{"compound": "AlSc₂F₉", "space_group": "P-3m1", "system": "-1.6% biaxial strain in the (0001) plane", "method": "r2SCAN+D3(BJ)-ATM", "volume per atom [Å³ per atom]": 14.4}
{"compound": "antiperovskite InTi₃C", "method": "PET-OMAD-S (machine-learned potential)", "volume per atom [Å³ per atom]": 14.8}
{"compound": "PdSbAs", "space_group": "Pmn2₁", "system": "+1.6% biaxial strain in the (001) plane", "method": "optB88-vdW", "volume per atom [Å³ per atom]": 23.0}
{"compound": "Al₄CdO₇", "space_group": "C2/c", "method": "DFT-LDA", "volume per atom [Å³ per atom]": 11.9}
{"compound": "Al₂GaAs₃", "space_group": "Imm2", "method": "r²SCAN", "volume per atom [Å³ per atom]": 22.8}
{"compound": "CoSiP₂", "space_group": "C2", "method": "HSE", "volume per atom [Å³ per atom]": 16.2}
{"compound": "Ga₂In₂PAs₃", "space_group": "P3m1", "method": "r²SCAN", "volume per atom [Å³ per atom]": 24.9}
{"compound": "HgCu₂Sr₂O₂Se₂", "space_group": "I4/mmm", "method": "rMS-RPBEl", "volume per atom [Å³ per atom]": 19.4}
{"compound": "digallium pentatelluride (Ga₂Te₅)", "space_group": "I4/m", "method": "MACE-MPA-0 (machine-learned potential)", "volume per atom [Å³ per atom]": 32.8}
{"compound": "AlGa₂Te₃", "space_group": "C2/m", "system": "+1.2% uniaxial strain along [010]", "method": "rVV10", "volume per atom [Å³ per atom]": 31.8}
{"compound": "L12 Pt₃Hf", "space_group": "Pm-3m", "system": "-1.5% biaxial strain in the (001) plane", "experiment": "unstrained Pt3Hf (P63/mmc): volume 15.83 Å³/atom (diffraction)", "method": "r²SCAN", "volume per atom [Å³ per atom]": 15.8}
{"compound": "ZnGa2SeSTe2", "space_group": "P1", "system": "-1% biaxial strain in the (100) plane", "method": "MACE-MPA-0+D3(BJ) (machine-learned potential)", "volume per atom [Å³ per atom]": 25.9}
{"compound": "Ca4Co", "space_group": "Pm-3m", "method": "HSE", "volume per atom [Å³ per atom]": 34.0}
{"compound": "Mg3NSb", "space_group": "Pm-3m", "system": "-1.6% biaxial strain in the (001) plane", "method": "SevenNet-0 (machine-learned potential)", "volume per atom [Å³ per atom]": 16.6}
{"compound": "Al₆CuIr₂", "space_group": "P-3m1", "method": "GGA-PBEsol", "volume per atom [Å³ per atom]": 16.4}
{"compound": "InNaSe₂", "space_group": "R3m", "experiment": "InNaSe2 (R-3m): volume 23.79 Å³/atom (diffraction)", "method": "r2SCAN-L", "volume per atom [Å³ per atom]": 24.6}
{"compound": "Zn2BC2", "space_group": "I4/mmm", "method": "MS-B86bl", "volume per atom [Å³ per atom]": 10.8}
{"compound": "aluminium antimonide (AlSb)", "space_group": "F-43m", "system": "-2.4% biaxial strain in the (001) plane", "experiment": "unstrained AlSb (F-43m): volume 28.86 Å³/atom (diffraction)", "method": "GGA-PBEsol", "volume per atom [Å³ per atom]": 28.6}
{"compound": "CuRh₂Hf", "space_group": "P4/mmm", "method": "GGA-PBEsol", "volume per atom [Å³ per atom]": 14.4}
{"compound": "Y2VAsO8", "space_group": "I-4m2", "method": "r2SCAN+D3(BJ)-ATM", "volume per atom [Å³ per atom]": 13.1}
{"compound": "Sc₂Y₅LaO₁₂", "space_group": "P1", "method": "SG4", "volume per atom [Å³ per atom]": 14.2}
{"compound": "SnCd₄Se₅", "space_group": "I4/mmm", "method": "HISS", "volume per atom [Å³ per atom]": 23.5}
{"compound": "LiIO3", "space_group": "P63", "system": "at 10 GPa", "experiment": "LiIO3 (P63) at ambient pressure: volume 13.44 Å³/atom (diffraction)", "method": "r²SCAN", "volume per atom [Å³ per atom]": 11.1}
{"compound": "HgTi₂Cl₄", "space_group": "C2/m", "system": "at 0.5 GPa", "method": "r2SCAN+D3(BJ)", "volume per atom [Å³ per atom]": 23.6}
{"compound": "In₃TlH₄S₄", "space_group": "P1", "method": "HSE06+D3(BJ)", "volume per atom [Å³ per atom]": 21.5}
{"compound": "Zr2TiMnAl3", "space_group": "P6mm", "method": "GGA-PBEsol", "volume per atom [Å³ per atom]": 16.7}
{"compound": "NbBSe", "space_group": "R-3m", "system": "-0.75% uniaxial strain along [1-100]", "method": "r2SCAN+rVV10", "volume per atom [Å³ per atom]": 15.1}
{"compound": "Sn₂Ga₂SrBa", "space_group": "P4mm", "method": "GGA-PBEsol", "volume per atom [Å³ per atom]": 29.6}
{"compound": "EuZn2GaSi", "space_group": "I4mm", "method": "HSE", "volume per atom [Å³ per atom]": 19.3}
{"compound": "GaAl3N2P2", "space_group": "P3m1", "method": "TM", "volume per atom [Å³ per atom]": 15.2}
{"compound": "InB3N4", "space_group": "P-43m", "system": "at 3 GPa", "method": "r²SCAN", "volume per atom [Å³ per atom]": 8.0}
{"compound": "GaIr₂Sr₂Si", "space_group": "P4mm", "method": "HISS", "volume per atom [Å³ per atom]": 23.5}